Calculated properties

tetragonal BaHgAsH (P4/nmm, #129)
functional: PET-MAD-S 1.6 (machine-learned potential)
remark: without LO-TO splitting
highest optical phonon frequency at Γ: 741 cm^-1

monoclinic In$_{4}$TeSe$_{2}$S (Cm, #8), -3% (100) biaxial strain
functional: rVV10
theoretical electronic band gap: 0.45 eV

cubic NaYRuH$_{6}$ (F$\bar{4}$3m, #216), (111)-plane biaxial strain: -2.4%, cell clamped out of plane
functional: vdW-DF3-opt2
theoretical direct band gap: 2.599 eV

monoclinic TaGeSi (C2/m, #12)
functional: r²SCAN
remark: doubtful
polarization-averaged intraband plasma energy: 5.699 eV

SnAu2InSb2 (P-4m2)
functional: PET-OMat-S (machine-learned potential)
remark: doubtful: the cell is unstable against strain in DFT
C$_{44}$: 5.24 GPa
ν$_{H}$: 0.440
longitudinal sound speed in the polycrystalline material: 2.902 km s⁻¹
aggregate shear-wave velocity V$_{S}$: 0.947 km s⁻¹
Debye temperature from elastic constants: 107.9 K

cubic antiperovskite Mn$_{3}$CuN
functional: BEEF-vdW
remark: not the ground state
net magnetic moment μ: 1.90 μ_B/atom

rhombohedral Sn$_{2}$SeS$_{3}$ (R$\bar{3}$m, #166)
functional: PBEsol
frequency of the highest optical mode at Γ in the computed cell: 307.2 cm^-1
mixing energy relative to SnS$_{2}$ and SnSe$_{2}$ in the Fd$\bar{3}$m structure: 1.825 meV atom⁻¹

trigonal TiSi$_{2}$C$_{3}$ (P3m1, #156)
functional: HSE06
remark: without LO-TO splitting
highest optical phonon frequency at Γ: 849 cm^-1

tetragonal YZrSb (P4/nmm, #129)
functional: HSE06
compression modulus: 88 GPa

orthorhombic YZn$_{2}$GaAl (Imm2, #44)
functional: r²SCAN
e-ph coupling constant: 0.205
electron mean free path (EMFP) at 300 K: 19.08 nm

orthorhombic CaN$_{6}$ (Fddd, #70)
functional: r²SCAN
remark: without LO-TO splitting
highest optical phonon frequency at Γ: 2190 cm^-1

rhombohedral Ta$_{2}$MoN$_{3}$ (R32, #155)
functional: r²SCAN
average volume per atom: 10.5 Å³/atom

AlB2-type ScB2 (P6/mmm), -1.6% biaxial strain in the (0001) plane
functional: PET-OMat-S (machine-learned potential)
average volume per atom: 9.8 Å³/atom
lab value: unstrained ScB2 (P6/mmm): volume = 10.08 Å³/atom (diffraction)

tetragonal Ti$_{3}$Pt$_{2}$Au (P4/mmm, #123)
functional: PBEsol
frequency of the lowest Γ-point optical mode (negative values denote imaginary frequencies): 70.14 cm^-1

trigonal BaCaZn$_{2}$Sn$_{2}$ (P$\bar{3}$m1, #164)
functional: PET-OMat-S (machine-learned potential)
shear modulus (VRH average): 23.47 GPa
Hill Young's modulus E$_{H}$: 57.78 GPa
C$_{11}$: 87.28 GPa
C$_{12}$: 18.12 GPa
C$_{13}$: 26.88 GPa
C$_{33}$: 34.03 GPa

orthorhombic HgZnSe$_{2}$ (Pna2$_{1}$, #33)
functional: LDA
E$_{form}$: -0.43 eV per atom

orthorhombic Sc$_{3}$NiCu$_{2}$ (Cmmm, #65), (001)-plane biaxial strain: +3%, cell clamped out of plane
functional: PBEsol
remark: without LO-TO splitting
highest optical phonon frequency at Γ: 217 cm^-1

MoRh3Zn2 (P4/mmm)
functional: LAK
density of states within about 0.2 eV of the Fermi energy: 0.561 states/eV per atom

monoclinic BiSbTe$_{2}$Cl$_{2}$ (Pm, #6)
functional: vdW-DF3-opt2
E$_{form}$: -0.61 eV per atom

Sc3CoIn2 (P4/mmm), -1.2% biaxial strain in the (110) plane
functional: HSE06
net magnetic moment μ: 0.11 μ_B/atom

tetragonal BaFe$_{2}$C$_{2}$ (I4/mmm, #139), -1.5% (001) biaxial strain
functional: LDA (VWN)
theoretical electronic band gap: 0.00 eV

rhombohedral Al$_{5}$N$_{2}$P$_{2}$Sb (R3m, #160)
functional: PET-OMat-S (machine-learned potential)
shear modulus (VRH average): 34.59 GPa
Hill Young's modulus E$_{H}$: 91.16 GPa
C$_{11}$: 119.1 GPa
C$_{12}$: 39.63 GPa
C$_{13}$: 74.82 GPa
C$_{33}$: 170.5 GPa

rhombohedral Na$_{3}$CrH$_{6}$ (R$\bar{3}$, #148)
functional: PBEsol
frequency of the lowest Γ-point optical mode (negative values denote imaginary frequencies): 52.92 cm^-1

hexagonal VWGe (P$\bar{6}$2m, #189)
functional: PBEsol
density of states within about 0.2 eV of the Fermi energy: 0.614 states/eV per atom
shear modulus (VRH average): 78.27 GPa
Hill Young's modulus E$_{H}$: 210.6 GPa
C$_{11}$: 343.4 GPa
C$_{12}$: 206.2 GPa
C$_{13}$: 167.4 GPa